Simulation summary

Q: What does PET-OMat-S (machine-learned potential) give for CoPdSi2 in P21?
A: The lowest Γ-point phonon frequency excluding acoustic modes (imaginary reported as negative) is 97.08 cm^-1.

Q: What does DFT (PBE) give for a 2D form of VOBr (+2% uniaxial strain along a shortest lattice vector)?
A: The cell parameter a is 3.510 Å, the lattice constant b is 3.769 Å, the average nearest-neighbour interatomic distance is 2.148 Å, the height difference Δz between the highest and lowest atoms is 5.414 Å, the minimum first-shell coordination distance d_min of V is 1.957 Å and the longest V–neighbour distance in the first coordination sphere is 2.150 Å.

Q: What does PBE+D3(BJ) give for W3MoS8 in #187 (-1.5% biaxial strain in the (0001) plane)?
A: The cell parameter a is 3.104 Å, the length of lattice vector c is 24.34 Å, the crystal density is 7.387 g/cm^3, the average nearest-neighbour interatomic distance is 2.396 Å, the minimum first-shell coordination distance d_min of W is 2.398 Å and the longest W–neighbour distance in the first coordination sphere is 2.398 Å.

Task: estimate the DFT-LDA result for Ge8S3Se4Te in #6.
Answer: m_h* (harmonic average over directions) 0.456 m_e

Q: What does DFT-LDA give for a 2D form of InGaS2 (+1.5% biaxial strain in its plane)?
A: The theoretical VBM–CBM gap is 1.6 eV.

Task: estimate the DFT (PBE) result for Sc2In3GaN6 in #99 (-1.2% uniaxial strain along [001]) (remark: doubtful: the gap is so narrow that the bands may be crossed or inverted).
Answer: theoretical smallest direct gap 0.351 eV

Q: What does DFT (PBE) give for Sc2InGaO6 in #1 (P1 order with 50% unlike pairs)?
A: The volume is 12 Å³ per atom.

Q: What does DFT (PBE) give for YF3 in #221?
A: The bulk modulus B_0 is 73 GPa.

Q: What does r2SCAN meta-GGA give for TaWNb in #38?
A: The density of states within about 0.2 eV of the Fermi energy is 0.938 states/eV per atom.

Q: What does DFT (PBE) give for Hf6GaPb in #200?
A: The volume is 22 Å³ per atom.

Task: estimate the MACE-MPA-0 (machine-learned potential) result for linnaeite (Co3S4) (+1.5% biaxial strain in the (001) plane).
Answer: elastic strain energy 4.235 meV/atom and ⟨σ_∥⟩ (tension positive) 3.068 GPa

Q: What does r2SCAN meta-GGA give for WNbC2 in #25?
A: The density of states within about 0.2 eV of the Fermi energy is 0.585 states/eV per atom and the Fermi velocity averaged over the Fermi surface is 3.854 10⁵ m/s.

Q: What does PBE+D3(BJ) give for Au2FI in #38 (remark: without LO-TO splitting)?
A: The highest phonon wavenumber at q = 0 (without LO–TO splitting) is 258 cm^-1.

Task: estimate the rev-vdW-DF2 result for WTiS3Se in #156.
Answer: E_f -1.0 eV atom⁻¹

Q: What does DFT-LDA give for InAl3Se6 in #8 (remark: doubtful: it includes the strain energy of another functional's geometry)?
A: The E_f is -0.7 eV atom⁻¹.

Task: estimate the DFT (PBE) result for MgNiO2 in #164.
Answer: crystal density 5.097 g/cm^3, average nearest-neighbour interatomic distance 2.103 Å, cell parameter a 2.994 Å and length of lattice vector c 14.48 Å

Task: estimate the DFT (PBE) result for matlockite-type SrFCl in #129.
Answer: bulk modulus B_0 47 GPa
Experiment gives it a bulk modulus of 53.7 GPa.

Task: estimate the DFT (PBEsol) result for CaCdNi5Zn5 in #156.
Answer: cell parameter a 4.922 Å, length of lattice vector c 8.158 Å, crystal density 7.496 g/cm^3 and average nearest-neighbour interatomic distance 2.512 Å

Task: estimate the Tersoff (force field) result for SiGe in #166 (+2% biaxial strain in the (0001) plane, other dimensions held) (remark: without LO-TO splitting).
Answer: highest phonon wavenumber at q = 0 (without LO–TO splitting) 474 cm^-1
In the lab, Si0.5Ge0.5 (diamond-type random alloy, Fd-3m) shows a highest zone-centre phonon of 490 cm⁻¹ (film, 300 K, Raman scattering).

Task: estimate the DFT (PBE) result for GeSi3C3Sn in #25.
Answer: density of states within about 0.2 eV of the Fermi energy 0.157 states/eV per atom

Q: What does DFT-LDA give for In3P2As in #156?
A: The volume is 26 Å³ per atom.

Q: What does HSE06 hybrid DFT give for CuAu-type InGaAs2?
A: The theoretical VBM–CBM gap is 0.8 eV.
Measurements on Ga0.5In0.5As (alloy, F-43m) find a band gap of 0.75 eV.

Task: estimate the r2SCAN meta-GGA result for Ga4SbP4As in #160.
Answer: density of states within about 0.2 eV of the Fermi energy 0.280 states/eV per atom

Task: estimate the MACE-MPA-0 (machine-learned potential) result for Sc2Al2As3N in #139.
Answer: lowest Γ-point phonon frequency excluding acoustic modes (imaginary reported as negative) -77.84 cm^-1

Task: estimate the HSEsol result for KYTi2O6 in #123.
Answer: theoretical smallest direct gap 3.490 eV

Task: estimate the DFT (PBE) result for BaMnCu2 in #123.
Answer: net spin moment 1.0 μ_B/atom

Task: estimate the PET-OMAD-S (machine-learned potential) result for Sn2CGe in #115.
Answer: Hill shear modulus 30.62 GPa, E_VRH 81.39 GPa, C11 118.2 GPa, C12 50.80 GPa, C13 66.82 GPa and C33 109.1 GPa

Task: estimate the DFT (PBEsol) result for MnCoSn2O6 in R3.
Answer: volume 11 Å³ per atom

Q: What does HSEsol give for a sheet of GeBi2Te4 (remark: doubtful)?
A: The conduction band minimum below the vacuum level is 4.8 eV.

Task: estimate the DFT (PBEsol) result for rhombohedral BaTiO3 in #160 (-1.5% biaxial strain in the (0001) plane).
Answer: relative change in the (0001) interplanar spacing 0.530 %

Q: What does Stillinger-Weber (force field) give for Cd2Zn3S5 in #160 (+3.6% biaxial strain in the (0001) plane)?
A: The volume is 23 Å³ per atom.

Q: What does DFT (PBEsol) give for W3Ti4MoSi8 in #6?
A: The E_f is -0.5 eV atom⁻¹.